Task: estimate the r2SCAN+U result for Sr2VO(PO4)2 (Cc).
Answer: volume 12 Å³ per atom

Task: estimate the r2SCAN+rVV10 result for BiCaI3 (No. 11).
Answer: volume 40 Å³ per atom

Q: What does r2SCAN give for Mn3Na2CsAs3 (No. 129)?
A: The density is 4.25 g/cm³, the energy above competing phases is 31 meV/atom, the cohesive energy is 2.99 eV/atom and the states at Fermi level is 0.15 per eV per atom.

Q: What does r2SCAN give for Ta2VSn (P42/mmc)?
A: The theoretical band gap is 0.0 eV.

Task: estimate the r2SCAN result for V2K2Br5F (No. 31).
Answer: largest atomic moment 2.12 μB, magnetisation 0.00 T and lead of parallel spins over the best other order -112 meV per magnetic atom

Task: estimate the an optimally tuned hybrid (PBE-based) result for ReLaCs2O6 (No. 225).
Answer: tuned share of exact exchange at short range 17.4 % and spread of the Wannier function that it's tuned on 3.57 Å²

Q: What does r2SCAN+rVV10 give for Sb2Te2S (No. 6)?
A: The density is 5.58 g/cm³ and the cohesive energy is 2.90 eV/atom.

Q: What does PBE give for VPd2 (Immm)?
A: The density is 10.10 g/cm³, the energy above competing phases is -43 meV/atom, the cohesive energy is 4.55 eV/atom and the states at Fermi level is 0.88 per eV per atom.

Task: estimate the r2SCAN result for TaMn2O6 (No. 136) (remark: the magnetic order is undecided).
Answer: net moment 0.0 μB per atom

Task: estimate the PBE result for Al3Ga2V11 (No. 35).
Answer: energy of formation -0.2 eV per atom

Q: What does r2SCAN+rVV10 give for BaSrSnS4 (P21/m)?
A: The net moment is 0.0 μB per atom.

Task: estimate the r2SCAN+rVV10 result for Ag4TiTe4 (I-42m).
Answer: volume 29 Å³ per atom

When Sr2TiO4 (I4/mmm) is measured, the volume is 13.58 Å³/atom (diffraction).
Q: What does PBE give for Ruddlesden-Popper Sr2TiO4 (I4/mmm)?
A: The volume is 14 Å³ per atom.

Task: estimate the r2SCAN result for Dy2SiTe (No. 6).
Answer: energy of formation -1.3 eV per atom

Task: estimate the r2SCAN result for AuKTe (No. 67).
Answer: density 5.78 g/cm³, energy above competing phases 73 meV/atom and cohesive energy 2.88 eV/atom

Task: estimate the DD-r2SCANH result for Si3O4F4 (No. 140).
Answer: excess of the least direct gap over the band gap by DD-r2SCANH 0.08 eV